Calculated properties

According to PBEsol, TiCl4 (No. 14) has a volume of 34.1 Å3/atom. Experimentally, it has a volume of 29.62 Å³/atom (150 K, diffraction).
At the HSE06+D3 level, NiO (No. 225) (remark: D3 may have made this false) shows a highest Γ phonon frequency (with NAC) of 600 cm^-1 and a longitudinal-optical (LO) phonon frequency at the Brillouin zone center of 600 cm^-1. In experiments on it, the zone-centre LO phonon is 560 cm⁻¹ (298 K, black NiO, infrared).